Computed values

## Ra2LaBiO6 [C2/m]
HSE06 with spin-orbit coupling results
band gap with spin-orbit coupling in HSE06: 3.64 eV
spin splitting at the valence edge in HSE06: 0.000 meV
Rashba coefficient of the valence edge in HSE06: 0.00 eV Å
spin splitting at the conduction edge in HSE06: 0.000 meV
Rashba coefficient of the conduction edge in HSE06: 0.00 eV Å
valley splitting of the valence edge in HSE06: 0.000 meV

## BiZnO2Cl [P21/m]
HSE06 with spin-orbit coupling results
band gap with spin-orbit coupling in HSE06: 4.32 eV
spin splitting at the valence edge in HSE06: 0.000 meV
Rashba coefficient of the valence edge in HSE06: 0.00 eV Å
spin splitting at the conduction edge in HSE06: 0.000 meV
Rashba coefficient of the conduction edge in HSE06: 0.00 eV Å
valley splitting of the valence edge in HSE06: 0.000 meV

## Cd4SiSe6 [Cc]
HSE06 with spin-orbit coupling results
band gap with spin-orbit coupling in HSE06: 1.73 eV
spin splitting at the valence edge in HSE06: 5 meV
Rashba coefficient of the valence edge in HSE06: 0.14 eV Å
share of the valence edge's spins on one axis in HSE06: 57 %
overall share of the valence edge's spins on one axis in HSE06: 57 %
spin splitting at the conduction edge in HSE06: 0.000 meV
measured: band gap 1.95 eV (monoclinic)

## Cs2GeI2Br4 [P4/mmm]
HSE06 with spin-orbit coupling results
band gap with spin-orbit coupling in HSE06: 0.65 eV
spin splitting at the valence edge in HSE06: 0.000 meV
Rashba coefficient of the valence edge in HSE06: 0.00 eV Å
spin splitting at the conduction edge in HSE06: 0.000 meV
Rashba coefficient of the conduction edge in HSE06: 0.00 eV Å
valley splitting of the valence edge in HSE06: 0.000 meV

## ZnAlSbTe [Pmn21]
HSE06 with spin-orbit coupling results
band gap with spin-orbit coupling in HSE06: 1.98 eV
split-off energy of the valence edge in HSE06: 0.776 eV
spin splitting at the valence edge in HSE06: 0.000 meV
Rashba coefficient of the valence edge in HSE06: 0.05 eV Å
spin splitting at the conduction edge in HSE06: 1 meV
valley splitting of the valence edge in HSE06: 0.000 meV

## ordered AgTe0.5S1.5 [Cc]
HSE06 with spin-orbit coupling results
band gap with spin-orbit coupling in HSE06: 2.29 eV
spin splitting at the valence edge in HSE06: 6 meV
Rashba coefficient of the valence edge in HSE06: 0.07 eV Å
share of the valence edge's spins on one axis in HSE06: 54 %
overall share of the valence edge's spins on one axis in HSE06: 53 %
spin splitting at the conduction edge in HSE06: 45 meV

## Sn2P2SeS5 [Pc]
HSE06 with spin-orbit coupling results
band gap with spin-orbit coupling in HSE06: 2.60 eV
spin splitting at the valence edge in HSE06: 47 meV
spin splitting at the conduction edge in HSE06: 32 meV
valley splitting of the valence edge in HSE06: 0.000 meV
excess of the least direct gap over the band gap with spin-orbit coupling in HSE06: 0.11 eV

## Tl2ThCl6 [C2/c]
HSE06 with spin-orbit coupling results
band gap with spin-orbit coupling in HSE06: 4.66 eV
spin splitting at the valence edge in HSE06: 0.000 meV
Rashba coefficient of the valence edge in HSE06: 0.00 eV Å
spin splitting at the conduction edge in HSE06: 0.000 meV
Rashba coefficient of the conduction edge in HSE06: 0.00 eV Å
valley splitting of the valence edge in HSE06: 0.000 meV

## Mg2GeTeBr4 [P-3m1]
HSE06 with spin-orbit coupling results
band gap with spin-orbit coupling in HSE06: 0.46 eV
spin splitting at the valence edge in HSE06: 0.000 meV
Rashba coefficient of the valence edge in HSE06: 0.00 eV Å
spin splitting at the conduction edge in HSE06: 0.000 meV
Rashba coefficient of the conduction edge in HSE06: 0.00 eV Å
valley splitting of the valence edge in HSE06: 0.000 meV

## CsNaMoO4 [Cc]
HSE06 with spin-orbit coupling results
band gap with spin-orbit coupling in HSE06: 6.35 eV
spin splitting at the valence edge in HSE06: 0.000 meV
Rashba coefficient of the valence edge in HSE06: 0.01 eV Å
spin splitting at the conduction edge in HSE06: 1 meV
Rashba coefficient of the conduction edge in HSE06: 0.01 eV Å
valley splitting of the valence edge in HSE06: 0.000 meV

## RbNaMoO4 [Cc]
HSE06 with spin-orbit coupling results
band gap with spin-orbit coupling in HSE06: 6.38 eV
spin splitting at the valence edge in HSE06: 0.000 meV
Rashba coefficient of the valence edge in HSE06: 0.01 eV Å
spin splitting at the conduction edge in HSE06: 1 meV
valley splitting of the valence edge in HSE06: 0.000 meV
excess of the least direct gap over the band gap with spin-orbit coupling in HSE06: 0.03 eV

## CsAu3S2 [C2]
HSE06 with spin-orbit coupling results
band gap with spin-orbit coupling in HSE06: 3.54 eV
spin splitting at the valence edge in HSE06: 26 meV
Rashba coefficient of the valence edge in HSE06: 0.15 eV Å
share of the valence edge's spins on one axis in HSE06: 77 %
overall share of the valence edge's spins on one axis in HSE06: 77 %
spin splitting at the conduction edge in HSE06: 69 meV

## ordered PbSe0.5S0.5 [R-3m]
HSE06 with spin-orbit coupling results
band gap with spin-orbit coupling in HSE06: 0.22 eV
spin splitting at the valence edge in HSE06: 0.000 meV
Rashba coefficient of the valence edge in HSE06: 0.00 eV Å
spin splitting at the conduction edge in HSE06: 0.000 meV
Rashba coefficient of the conduction edge in HSE06: 0.00 eV Å
valley splitting of the valence edge in HSE06: 0.000 meV
measured: PbSe0.5S0.5 (alloy, Fm-3m): band gap 0.33 eV (300 K)

## Ag3AsO4 [P-43n]
HSE06 with spin-orbit coupling results
band gap with spin-orbit coupling in HSE06: 1.30 eV
spin splitting at the valence edge in HSE06: 0.000 meV
Rashba coefficient of the valence edge in HSE06: 0.00 eV Å
spin splitting at the conduction edge in HSE06: 0.000 meV
Rashba coefficient of the conduction edge in HSE06: 0.00 eV Å
valley splitting of the valence edge in HSE06: 0.000 meV
measured: band gap 1.6 eV (powder)

## CsLiMg2Bi2 [P4/nmm]
HSE06 with spin-orbit coupling results
band gap with spin-orbit coupling in HSE06: 0.67 eV
spin splitting at the valence edge in HSE06: 0.000 meV
Rashba coefficient of the valence edge in HSE06: 0.00 eV Å
spin splitting at the conduction edge in HSE06: 0.000 meV
Rashba coefficient of the conduction edge in HSE06: 0.00 eV Å
valley splitting of the valence edge in HSE06: 0.000 meV